HgTe6 (C2) by Boltzmann equation in r2SCAN+rVV10 → share of the lattice thermal conductivity that is tunnelling between modes at 300 K by the Boltzmann equation in r2SCAN 27.67 %, ratio of the best direction's lattice thermal conductivity to the worst's at 300 K by the Boltzmann equation in r2SCAN 1.39, lattice thermal conductivity in its worst direction at 300 K by the Boltzmann equation in r2SCAN 0.48 W/(m K), mean width of the phonons, as a share of their frequency, at 300 K by the Boltzmann equation in r2SCAN 3.59 %, mean lattice thermal conductivity at 300 K by the Boltzmann equation in r2SCAN 0.57 W/(m K)
HgLi2GeTe4 (I-42m) by r2SCAN → volume 31 Å³/atom
MgCu2-type Co2Gd, (210) surface by r2SCAN → surface energy 1.6 J/m2
Au2SrO4 (I4_1/a) by r2SCAN → volume 14 Å³/atom [measured: volume = 13.88 Å³/atom (diffraction)]
Zr7MgO15 (Cc), temperature: 300 by Boltzmann equation in PET-MAD, on a structure that the potential relaxed and DFT didn't → share of the lattice thermal conductivity that is tunnelling between modes at 300 K by the Boltzmann equation in a learned potential 51.24 %, share of the heat-carrying phonons' scattering that is by four-phonon collisions at 300 K by the Boltzmann equation in a learned potential 7.9 %, free path beyond which half of the heat is carried at 300 K by the Boltzmann equation in a learned potential 17.7 nm, lattice thermal conductivity along a at 300 K by the Boltzmann equation in a learned potential 2.14 W/(m K), lattice thermal conductivity along b at 300 K by the Boltzmann equation in a learned potential 2.32 W/(m K), lattice thermal conductivity along c at 300 K by the Boltzmann equation in a learned potential 2.02 W/(m K)
AlLiCsF5 (Imma) by r2SCAN+rVV10 → magnetic moment 0.0 μB/atom
SnRb2Te3 (P-1) by HSE06 → formation energy -0.8 eV/atom
Fe3Mn5Si16 (P4/mmm), wavelength: 633, thickness: 10 by r2SCAN, from the optical spectrum → plasma energy of the free electrons 2.57 eV
Ta2Mn3O8 (I4_1/a) by r2SCAN+U → formation energy -2.7 eV/atom
AuAg2Ge (Pmm2) by r2SCAN → root-mean-square Fermi velocity 10.63 10⁵ m/s, plasma frequency along a 6.86 eV, plasma frequency along b 7.60 eV, plasma frequency along c 6.05 eV
HfBa2Si2O8 (P-3) by r2SCAN → magnetic moment 0.0 μB/atom
CdGd2O4 (Fd-3m) by HSE06 → computed band gap 3.8 eV
Cs3AsTe3 (P21/c), (12-1) surface by r2SCAN+rVV10 → surface energy 0.3 J/m2
NaSi2 (P4_132) by r2SCAN → magnetic moment 0.0 μB/atom
ScSbS3 (P2_1/m) by G₀W₀@r2SCAN, with spin-orbit coupling where it matters, at 300 K → density-of-states mass of the electrons by G0W0 1.12 mₑ
PtSn3S8 (P-3m1) by optB88-vdW → density 5.02 g/cm³, energy above competing phases 5 meV/atom
BiRhHf (P6_3mc), (0001) surface by r2SCAN+rVV10 → surface energy 0.7 J/m2
Nb4CAs3 (P6_3/mmc), (10-17) surface by r2SCAN → surface energy 2.0 J/m2
Y4SiSe3 (Pm-3m) by r2SCAN → formation energy -1.8 eV/atom
zinc blende AlAs by r2SCAN → formation energy -0.6 eV/atom [measured: formation enthalpy = -116.3 kJ/mol (298.15 K)]
Au3MnMg2Sb3 (Imm2) by r2SCAN → volume 22 Å³/atom
CdPo (F-43m) by r2SCAN+rVV10 (remark: without spin-orbit coupling) → computed band gap 0.0 eV
Sn2Cu3Si3P6 (I-43m), (110) surface by r2SCAN → surface energy 0.8 J/m2
BeGeAs2 (I-42d) by r2SCAN → electronic permittivity by r2SCAN 11.08